DFT results

| formula | symmetry | case | method | remark | result | experimental value |
|---|---|---|---|---|---|---|
| alpha-WO3 | #130 | (001) surface plane | r²SCAN+U | may be polar | surface energy 2.6 J/m2 | - |
| rhombohedral ordered K1.5Na0.5Sn2O3 | #146 | - | hybrid DFT (HSE06) | - | theoretical least direct gap 1.62 eV | - |
| rhombohedral Ni5MnTi2O12 | #146 | - | r²SCANh | - | largest atomic moment 2.53 μB; magnetisation 0.00 T; lead of parallel spins over the best other order -32 meV per magnetic atom | - |
| orthorhombic SiS | #62 | (011) surface plane | r²SCAN+D4 | - | surface energy 0.2 J/m2 | - |
| cubic Lu3HfPt4Sn4 | #215 | - | DFT (r2SCAN) | - | formation energy -1.1 eV/atom | - |
| Bi2Se2S | Pnma | gap: HSE06 | r²SCAN with the gap of HSE06, with independent particles | - | thickness for an optical density of 3 at 193 nm 59 nm; film's refractive index n at 193 nm 0.93; film's extinction coefficient k at 193 nm 1.93 | - |
| monoclinic MnRhO4 | #14 | - | r²SCAN+U, with independent particles | - | film's extinction coefficient k at 365 nm 1.40; film's refractive index n at 365 nm 2.89 | - |
| rhombohedral Mg3TeO6 | #146 | carriers: electrons | PBEsol, with HSE06's band energies | - | acoustic phonons' share of the electrons' resistance, to the nearest 5% 5 %; electrons' density-of-states mass on HSE06's bands 0.45 mₑ | - |
| trigonal PS2 | #164 | - | rev-vdW-DF2 | - | magnetic moment 0.0 μB/atom | - |
| Cd3(AsO4)2 | P21/c | temperature: 300 | DFT (r2SCAN) | - | share of the heat-carrying phonons' scattering that is by four-phonon collisions at 300 K by the Boltzmann equation in r2SCAN 18.9 %; free path beyond which half of the heat is carried at 300 K by the Boltzmann equation in r2SCAN 11.1 nm | - |
| CaVO3 | Pnma | - | r²SCAN+U | - | volume 14 Å³/atom | - |
| monoclinic ordered Cs0.5Na0.5SnSb | #6 | - | r²SCAN+rVV10 | - | volume 41 Å³/atom | - |
| tetragonal TiTa2W3RuOs2Sn | #129 | - | r²SCANh | - | magnetic moment 0.0 μB/atom | - |
| tetragonal CuBe2BS4 | #121 | temperature: 300 | DFT (r2SCAN) | - | lattice thermal conductivity along c at 300 K by the Boltzmann equation in r2SCAN 22.55 W/(m K) | - |
| rhombohedral MgAl2S4 | #166 | - | rev-vdW-DF2 | - | density 2.37 g/cm³; energy above competing phases 42 meV/atom | - |
| monoclinic AgP2 | #14 | - | r²SCAN+rVV10 | - | formation energy 0.0 eV/atom | - |
| Sc4BeB3O2 | P-6m2 | (10-13) surface | DFT (r2SCAN) | - | surface energy 1.9 J/m2 | - |
| orthorhombic WSeS | #58 | - | hybrid DFT (HSE06) | - | theoretical least direct gap 1.92 eV | WSeS (alloy, P63/mmc): optical gap 1.77 eV (1 layer, micro-photoluminescence peak) |
| monoclinic BeTaBO5 | #14 | - | hybrid DFT (HSE06) | - | theoretical band gap 5.0 eV | - |
| tetragonal SiO2 | #122 | - | DFT (r2SCAN) | - | volume 15 Å³/atom | SiO2 (P3121): volume 12.58 Å³/atom (diffraction) |
| orthorhombic Rb3Au4 | #63 | - | r²SCAN+rVV10 | - | density 8.16 g/cm³; energy above competing phases 20 meV/atom; cohesive energy 2.77 eV/atom; states at Fermi level 0.22 per eV per atom | - |
| orthorhombic FeO | #71 | - | r²SCAN+U | the magnetic order is undecided | largest atomic moment 3.45 μB; magnetisation 0.00 T | FeO (Fm-3m): ordered moment 4.03 μB (for Fe, for the composition Fe₀.₉₉O, at 8 K, by neutron diffraction, on a powder) |
| trigonal Na2Al4O7 | #147 | - | DFT-PBEsol | without LO-TO splitting | highest zone-center phonon 973 cm-1 | - |
| tetragonal CaPt2AuB | #99 | - | DFT (r2SCAN) | - | volume 16 Å³/atom | - |